Ti4SiBi2 (I4/mcm), (101) surface, 8.9 Å film
functional: r²SCAN
density of states within about 0.2 eV of the Fermi level: 1.073 states/eV per atom

Ti3Ta4NbC4 (P3m1)
functional: MACE-MPA-0 (machine-learned potential)
energy of formation: -0.63 eV/atom

RuZnSn4 (I4/mcm), neutral Ru-on-Zn antisite, 24-atom cell, from the pure elements
functional: r²SCAN
defect formation energy: 0.36 eV

Rb2YScS4(11-20) surface (P-3m1), 5.9 Å thick layer
functional: HSE06
electron affinity: 1.95 eV

BaLa2Te4 (Cmcm), neutral hydrogen interstitial defect, 28 atoms/cell
functional: HSE06
calculated widest gap near the Fermi level: 0.644 eV
calculated gap between filled and empty levels: 0.000 eV

Mg4ZnSe5(11-20) surface (R3m), 8.3 Å thick layer
functional: PBEsol
electron affinity: 3.63 eV

CrPt (P4/mmm), neutral chromium vacancy, in the chromium-rich limit, using a cell of 32 atoms
functional: MACE-MPA-0 (machine-learned potential)
remark: not the ground state
defect formation energy: 0.89 eV

PdPbF6 (R-3m)
functional: PBEsol
volume: 13.3 Å³/atom

CaMg2Cu4(100) surface (I4/mmm), 9.9 Å thick layer
functional: PBEsol
work function: 4.07 eV

NpAsS (P4/nmm), neutral sulfur-on-arsenic antisite, 24-atom supercell, elemental reference states
functional: SevenNet-l3i5 (machine-learned potential)
defect formation energy: -0.34 eV

InRhF6 (R-3), cobalt dopant on a rhodium site, site fraction 1/4
functional: r²SCAN
net spin moment of the cell: 4 μB
largest spin moment on one atom: 3.145 μB

Ta2Fe3Co (P63/mmc)
functional: r²SCAN
volume: 13.3 Å³/atom

La3In2Ga2 (C2/m)
functional: PET-OMat-S (machine-learned potential)
volume: 29.0 Å³/atom

FeB (I41/amd)
functional: OFR2
density of states within about 0.4 eV of the Fermi level: 0.602 states/eV per atom
spin polarisation near the Fermi level: -43.55 %
largest spin moment on one atom: 1.628 μB
lab value: FeB (Pnma): ordered moment 1.1 μB (for Fe, 4 K, magnetisation)

chalcopyrite CuBSe2(110) surface, 3.7 Å thick layer
functional: PET-MAD-S 1.6 (machine-learned potential)
surface energy: 0.24 J/m2

NiCu5(100) surface (C2/m), 15.0 Å thick layer
functional: r²SCAN
density of states within about 0.2 eV of the Fermi level: 0.435 states/eV per atom

Ba4BiSe2 (I41/amd), lanthanum dopant on a barium site, site fraction 1/16
functional: PBEsol
density of states within about 0.4 eV of the Fermi level: 0.711 states/eV per atom

ScHCl (R-3m), neutral native chlorine interstitial, 24-atom supercell, elemental reference states
functional: optB88-vdW
remark: doubtful: it includes the strain energy of another functional's geometry
defect formation energy: 1.27 eV

Ir3Zn(11-20) surface (P-6m2), 4.1 Å thick layer
functional: r²SCAN
density of states within about 0.2 eV of the Fermi level: 1.333 states/eV per atom

Sn3S4Se2, neutral selenium vacancy in a sheet, 36 atoms/cell
functional: HSE12
remark: doubtful
ionization energy: 4.89 eV

NaSbS2, (001) film, about 11 Å thick, with Li for the outermost Na
functional: BEEF-vdW
electron affinity: 4.59 eV

Fe5Co3(100) surface (I4/mmm), 4.0 Å thick layer
functional: r²SCAN
mean distance to the nearest neighbour: 2.375 Å
distance between the film's outermost nuclei: 2.376 Å
shortest distance between two atoms: 2.346 Å

TaMo4S10 (Cm)
functional: r2SCAN+SOC
calculated band gap: 0.00 eV

Ca2AgO6I (R3), platinum dopant on a silver site, site fraction 1/4
functional: PET-OMat-S (machine-learned potential)
substitution energy: 2.04 eV